Compound, Symmetry, Case, Method, CBM effective mass [m_e], lab value
orthorhombic ZnBe2S3, #36, -, "r2SCAN, without spin-orbit coupling, over all directions", 0.52, -
monoclinic Mg35Mn4GeO40, #12, -, "r2SCAN+U, without spin-orbit coupling, over all directions", 39.91, -
SnGe2O6, P42/mnm, -, r2SCAN, 0.25, -
CaC2-type SrC2, -, -, "r2SCAN, without spin-orbit coupling, over all directions", 0.48, -
scheelite-type HfGeO4, -, -, r2SCAN+rVV10, 0.89, -
tetragonal Na2SrTeI2, #139, -, r2SCAN+rVV10, 0.41, -
corundum-type Ga2O3, -, -, r2SCAN, 0.26, "Ga2O3 (alpha (corundum, rhombohedral), R-3c): electron mass = 0.297 m_e (film, in the basal plane, infrared ellipsometry)"
calcite-type ZnCO3, -, -, "HSE06 with spin-orbit coupling where it matters, over all directions", 0.69, -
orthorhombic BiAlO3, #26, -, "r2SCAN, without spin-orbit coupling, over all directions", 0.36, -
rhombohedral SrSnF6, #148, -, r2SCAN, 0.65, -
monoclinic SrSO4, #14, carriers: electrons, "HSE06 with spin-orbit coupling where it matters, over all directions", 0.48, -
tetragonal Mg2HgZnSe4, #121, -, "r2SCAN+rVV10, without spin-orbit coupling, over all directions", 0.16, -
monoclinic Ga2Ge2O7, #14, -, "r2SCAN, without spin-orbit coupling, over all directions", 0.32, -
BeO, Fm-3m, -, "HSE06 with spin-orbit coupling where it matters, over all directions", 0.44, -
trigonal Y2AuAlO5, #157, -, "r2SCAN, without spin-orbit coupling, over all directions", 0.84, -
14H-SiC, -, -, "r2SCAN, without spin-orbit coupling, over all directions", 0.50, "SiC (alpha, wurtzite, P63mc): electron mass = 0.6 m_e (300 K)"
monoclinic NaBiTiO4, #14, -, r2SCAN+rVV10, 1.41, -
orthorhombic ZnSO4, #62, -, "HSE06 with spin-orbit coupling where it matters, over all directions", 0.48, -
monoclinic BeGa23Nb5PO48, #8, -, "r2SCAN, without spin-orbit coupling, over all directions", 2.18, -
cubic Li6MgTe4, #227, -, r2SCAN+rVV10, 0.37, -
Sr6Si2O9Te, Fm-3m, -, "HSE06 with spin-orbit coupling where it matters, over all directions", 0.45, -
orthorhombic SiBAsO6, #19, -, "r2SCAN+rVV10, without spin-orbit coupling, over all directions", 0.73, -
ZnBeSi2N4, Pmc21, -, HSE06 with spin-orbit coupling where it matters, 0.49, -
B1 NaH, -, -, r2SCAN+rVV10, 0.48, -
tetragonal TiSn2O6, #136, -, r2SCAN, 1.06, -
tetragonal ScSbO4, #113, -, r2SCAN+rVV10, 0.46, -
orthorhombic GaB2N3, #36, -, r2SCAN, 1.42, -
pyrochlore Y2Zr2O7, -, -, "HSE06 with spin-orbit coupling where it matters, over all directions", 0.77, -
monoclinic Na2Bi2HfTi2O10, #14, -, r2SCAN+rVV10, 1.54, -
tetragonal NH4Rb4Mn2Cl9, #119, -, r2SCAN+rVV10, 12.29, -
SrGe4O9, P321, -, "HSE06 with spin-orbit coupling where it matters, over all directions", 0.39, -
orthorhombic BaSiO3, #19, -, "HSE06 with spin-orbit coupling where it matters, over all directions", 0.44, -